Computed values

At the HSEsol level, the (11-20) surface of Zn2SSe in R3m (7.8 Å film) shows a computed smallest valence-to-conduction band gap at the same k-point of 3.271 eV. According to HSE06@PBE, a (0001) thin film of magnesium oxide (MgO) (thickness ≈ 11 Å) has a computed smallest valence-to-conduction band gap at the same k-point of 4.930 eV. According to DFT-LDA, Mo2Te3S in Cm, no. 8 has a computed smallest valence-to-conduction band gap at the same k-point of 0.929 eV. According to HSE06 hybrid DFT, the (110) surface of 3C-SiC in F-43m (15.5 Å film, hydrogen-capped) has a computed smallest valence-to-conduction band gap at the same k-point of 2.633 eV. Measurements on bulk SiC (3C, F-43m) find a smallest direct gap of 6.0 eV (298 K). At the HSE06 hybrid DFT level, a 2D sheet of GeSb2STe3 in R3m, no. 160 (2-layer) shows a computed smallest valence-to-conduction band gap at the same k-point of 0.298 eV. At the DFT (PBEsol) level, a (010)-oriented surface of FeNiB2 in P21/m, no. 11 (slab thickness = 7.5 Å) (remark: doubtful: the gap is so narrow that the bands may be crossed or inverted) shows a computed smallest valence-to-conduction band gap at the same k-point of 0.186 eV. According to PBEsol+D3(BJ), beta-gallium oxide has a computed smallest valence-to-conduction band gap at the same k-point of 2.231 eV. In experiments on Ga2O3 (C2/m), the smallest direct gap is 4.9 eV (β, ARPES). At the HSE06@PBE level, a (11-20)-oriented surface of Ba2OS in P3m1, no. 156 (slab thickness = 9.2 Å) shows a computed smallest valence-to-conduction band gap at the same k-point of 3.076 eV. At the HSE06 hybrid DFT level, a (110) film of PbS (about 8 Å thick) shows a computed smallest valence-to-conduction band gap at the same k-point of 2.004 eV. According to HSE06 hybrid DFT, marcasite-type ruthenium diphosphide has a computed smallest valence-to-conduction band gap at the same k-point of 1.801 eV. At the DFT (PBE) level, the (010) surface of Sb2SeTe2 in Pm (10.5 Å film) shows a computed smallest valence-to-conduction band gap at the same k-point of 0.316 eV. As measured, bulk Sb2SeTe2 (alloy, R-3m) has a band gap of 0.24 eV (300 K, infrared transmission). According to HSE06@PBE, a (010)-oriented surface of alpha-bismuth oxide (slab thickness = 12.1 Å) has a computed smallest valence-to-conduction band gap at the same k-point of 3.435 eV. Experimentally, bulk Bi2O3 (β, tetragonal, P-421c) has a band gap of 2.58 eV. At the PBE+rVV10L level, lutetium tantalate (LuTaO4) in P2/c, no. 13 shows a computed smallest valence-to-conduction band gap at the same k-point of 4.489 eV. According to HSE06@PBE, a (11-20)-oriented surface of SrCdF4 in R-3m, no. 166 (slab thickness = 7.9 Å) has a computed smallest valence-to-conduction band gap at the same k-point of 6.422 eV. At the DFT-LDA level, a 2D sheet of bismuth telluride (Bi2Te3) in R-3m, no. 166 (1-layer-thick film) shows a computed smallest valence-to-conduction band gap at the same k-point of 1.232 eV. Experimentally, bulk Bi2Te3 (R-3m) has a smallest direct gap of 0.18 eV. At the SCAN level, a (010)-oriented surface of tantalum pentoxide (Ta2O5) in Cmmm, no. 65 (slab thickness = 13.1 Å) shows a computed smallest valence-to-conduction band gap at the same k-point of 2.369 eV. Experiment gives bulk Ta2O5 (Amm2) a band gap of 4.0 eV (powder, diffuse reflectance).